hybrid DFT (HSE06) predicts that 1T-palladium ditelluride has a theoretical band gap of 0.00 eV. Measurements on it find a band gap of 0 eV (C6, a metal, no gap).
vdW-DF3-opt2 gives HoRh (Pm-3m) (remark: 4f moments left out) a site-resolved spin magnetic moment of Rh of 0.00 μB.
r2SCANh gives orthorhombic yttrium trifluoride (Pnma) an a-axis length of 6.367 Å, a unit-cell edge length b of 6.851 Å and a unit-cell parameter c of 4.368 Å. Experiment gives it a = 6.353, b = 6.85, c = 4.393 Å (diffraction, on the paper's own axes).
MS2 gives Na₂In₂GeS₆ (Cc) a mean atomic volume of 25.6 Å³/atom. Experiment gives Na2In2GeS6 (Cc) a volume of 25.07 Å³/atom (293 K, diffraction).
OFR2 predicts that copper aluminum telluride (I4̄2d) has a formation energy of -0.37 eV atom⁻¹.
PBE0 gives gamma-CuI (F-43m) a high-frequency dielectric constant ε_∞ of 4.88. When it is measured, the electronic permittivity is 4.84.
revPBE predicts that MAX-phase V₂GeC has a formation energy of -0.47 eV atom⁻¹.
r2SCAN0 predicts that delafossite CuGaO2 (R-3m) (remark: without LO-TO splitting) has a highest phonon wavenumber at q = 0 (without LO–TO splitting) of 758 cm^-1. Experimentally, it has a highest zone-centre phonon of 729 cm⁻¹ (rhombohedral delafossite, Raman spectroscopy).
r2SCAN+D3 predicts that tetragonal PbTiO3 (P4mm) has an a-axis length of 3.867 Å and a unit-cell parameter c of 4.256 Å. Experimentally, it has a = 3.9, c = 4.151 Å (diffraction).
DFT (LDA) predicts that cubic double perovskite barium zinc tungstate has an a-axis length of 7.996 Å. In experiments on Ba2ZnWO6 (Fm-3m), a = 8.118 Å (diffraction).
B3LYP predicts that Y-124 (Cmmm) has a net magnetic moment μ of 0.02 μ_B/atom.
RPBE gives B2 RhGa (Pm3̄m) an a-axis length of 3.058 Å. As measured, RhGa (Pm-3m) has a = 3.01 Å (CsCl type).
HSE06+D3 predicts that Li3BO3 (P21/c) has a mean atomic volume of 8.2 Å³/atom. In the lab, it shows a volume of 8.74 Å³/atom (diffraction).
r2SCAN with independent particles and r2SCAN's gap gives santarosaite (copper(II) metaborate) (single point on the r2SCAN geometry) (remark: at long wavelengths) a RI of 1.93 and a linear birefringence of 0.0767. Experimentally, it has a refractive index of 1.75 (at 589 nm) and a size of the birefringence of 0.0031 (at 800 nm, 293 K, static birefringence at the 1.55 eV probe energy).
BLYP predicts that Ni₃Sn₄ (C2/m) has an effective isotropic shear modulus μ of 32.2 GPa, an E_iso of 84.5 GPa, a ν_iso of 0.312, an elastic stiffness c11 of 130 GPa, an elastic stiffness c12 of 50.7 GPa and an elastic stiffness c13 of 43.6 GPa. When it is measured, the shear modulus is 50 GPa (293 K, from Young's modulus and Poisson's ratio measured in compression), the Young's modulus is 133.3 GPa (293 K, static compression test) and the Poisson's ratio is 0.33 (monoclinic).
r2SCAN+rVV10 gives orthorhombic perovskite samarium ferrite (remark: 4f moments left out) a site-resolved spin magnetic moment of Fe of 3.79 μB. Experimentally, it has an ordered moment of 3.692 μB (single crystal, for Fe, single-crystal neutron diffraction at 300 K).